Simulation summary

| Compound | Symmetry | Case | Method | Remark | Average electron effective mass [m0] | experimental value |
|---|---|---|---|---|---|---|
| GaAl₃P₂Sb₂ | Amm2, no. 38 | -2% [001] uniaxial strain | r²SCAN+D3(BJ) | - | 0.21 | - |
| LiNaTa₂O₆ | Amm2, no. 38 | - | PBEsol | - | 0.46 | - |
| Cd₃Be₂Te₅ | Imm2, no. 44 | - | GLLB-SC | - | 0.14 | - |
| GeH₃BrClF | Pnma, no. 62 | - | r²SCAN+D3(BJ) | - | 2.72 | - |
| 3R-MoSe2 | R3m | -1% uniaxial strain along [0001] | LDA (VWN) | - | 0.56 | MoSe2 (1H monolayer, P63/mmc): electron mass = 0.8 m_e (monolayer, temperature dependence of Shubnikov-de Haas oscillation amplitude) |
| HgMg4S5 | I-4 | +4.5% uniaxial strain along [110], other dimensions held | HSE06 | - | 0.28 | - |
| C₅FeS₅ | C2/c, no. 15 | 2 GPa | HSE12 | doubtful | 3.38 | - |
| BaSrTl₄Te₄ | P2/m, no. 10 | - | HSE06 | - | 0.40 | - |
| tungsten(VI) oxide | Pbcn, no. 60 | 8 GPa | r²SCAN+SOC | - | 0.46 | WO3 (P21/c) at ambient pressure: electron mass = 0.9 m_e (298 K, approximate value) |
| Ge₃SiC₄ | P-6m2, no. 187 | -1% [11-20] uniaxial strain | GFN1-xTB (tight binding) | doubtful: it relaxed to a cell whose proportions differ from the given one's by over 8% | 0.58 | - |
| hafnia | P4₂/nmc, no. 137 | -0.8% [110] uniaxial strain | AK13 | - | 0.92 | - |
| NaLaIn₂Cl₆ | R3, no. 146 | - | HSE06 | - | 0.79 | - |
| Au₂SiSe₃ | Cmc2₁, no. 36 | in the Ag₂SiSe₃ lattice | HSE06 | - | 0.41 | - |
| post-aragonite calcium carbonate | - | 8 GPa | PBEsol | doubtful | 1.74 | - |
| Zn₄SSe₃ | Pmm2, no. 25 | - | GLLB-SC | - | 0.13 | - |
| LiScO2 | R-3m | - | mTASK | - | 1.49 | - |